DFT results

[PBE] NbBi [I41md]: mean atomic volume = 23.2 Å^3/atom
[MACE-MPA-0 (machine-learned potential)] Cd3S2Te [I-4m2]: mean atomic volume = 29.4 Å^3/atom
[PET-OMat-S (machine-learned potential)] Fe [Fm-3m]: mean atomic volume = 10.3 Å^3/atom; vs experimental value: Fe (Im-3m): volume = 11.77 Å³/atom (300 K, diffraction)
[PBE] Rb2NiTe2 [Immm]: mean atomic volume = 34.9 Å^3/atom
[PBEsol] Sc2Ti2O7 [C2/m]: mean atomic volume = 13.0 Å^3/atom
[PBEsol] beta-quartz germania: mean atomic volume = 16.4 Å^3/atom; vs experimental value: GeO2 (P42/mnm): volume = 9.22 Å³/atom (diffraction)
[PBEsol] wurtzite Si0.5Ge0.5 [P63mc]: mean atomic volume = 21.2 Å^3/atom
[PBEsol] Pd3B [Pnma]: mean atomic volume = 12.4 Å^3/atom; vs experimental value: volume = 12.49 Å³/atom (diffraction)
[AM05] tantala (Ta2O5) [Cmmm]: mean atomic volume = 13.8 Å^3/atom; vs experimental value: Ta2O5 (Pmmm): volume = 12.73 Å³/atom (diffraction)
[EAM (force field)] PdNi2 [C2/c]: mean atomic volume = 12.4 Å^3/atom
[LDA] LaYTaNbO8 [C2]: mean atomic volume = 12.4 Å^3/atom
[MEAM (force field)] FeCo3 [C2/c]: mean atomic volume = 11.3 Å^3/atom
[CHGNet 0.3.0 (machine-learned potential)] lithium orthothiophosphate (Li3PS4) [I-42m] (remark: doubtful: it relaxed to a cell whose proportions differ from the given one's by over 8%): mean atomic volume = 19.9 Å^3/atom
[Stillinger-Weber (force field)] Zn3SeTe2 [F222]: mean atomic volume = 26.5 Å^3/atom
[PBE] AgCuAl2 [Imm2]: mean atomic volume = 15.3 Å^3/atom
[MACE-MPA-0+D3(BJ) (machine-learned potential)] GaAl2Sb3 [P3m1]: mean atomic volume = 28.9 Å^3/atom
[PBEsol] ordered SrZr0.5Ti0.5O3 [P4/m]: mean atomic volume = 12.8 Å^3/atom
[LDA] HfPI [P3m1]: mean atomic volume = 25.2 Å^3/atom
[PBEsol] Y2SbNbO8 [C2]: mean atomic volume = 12.2 Å^3/atom
[PET-OMat-S+D3(BJ) (machine-learned potential)] BiSb5Te9 [Cm]: mean atomic volume = 32.4 Å^3/atom
[PBEsol] SnPbS2 [P4/mmm]: mean atomic volume = 24.8 Å^3/atom
[LDA] nickel monoaluminide (NiAl) [P6/mmm]: mean atomic volume = 13.3 Å^3/atom; vs experimental value: NiAl (Pm-3m): volume = 11.96 Å³/atom (diffraction)
[PBEsol] YInAl2O6 [R3]: mean atomic volume = 10.9 Å^3/atom
[r2SCAN+D3(BJ)] ordered Al0.5Ga0.5Sb [P-4m2]: mean atomic volume = 28.7 Å^3/atom
[MACE-MPA-0+D3(BJ) (machine-learned potential)] ordered Mg0.25Zn0.625Cd0.125O [Pm]: mean atomic volume = 12.6 Å^3/atom
[SevenNet-l3i5 (machine-learned potential)] scheelite-type lutetium orthovanadate [I41/a]: mean atomic volume = 11.6 Å^3/atom; vs experimental value: LuVO4 (I41/amd): volume = 12.80 Å³/atom (298 K, diffraction)
[r2SCAN+D3(BJ)] Na3BSe3 [C2/c]: mean atomic volume = 22.5 Å^3/atom
[PET-OMAD-S (machine-learned potential)] 4H-germanium: mean atomic volume = 22.8 Å^3/atom; vs experimental value: Ge (Fd-3m): volume = 22.64 Å³/atom (298 K, diffraction)
[PBEsol] Li2CO3 [C2/m]: mean atomic volume = 8.9 Å^3/atom; vs experimental value: Li2CO3 (C2/c): volume = 9.74 Å³/atom (diffraction)
[PET-OMat-S (machine-learned potential)] ordered Sn1.5Ge1.5N4 [P-6]: mean atomic volume = 14.7 Å^3/atom
[PBEsol] ordered PbS0.4Se0.4Te0.2 [I4mm]: mean atomic volume = 28.4 Å^3/atom
[PBE] ordered Ge0.5Si0.5O2 [C2]: mean atomic volume = 16.3 Å^3/atom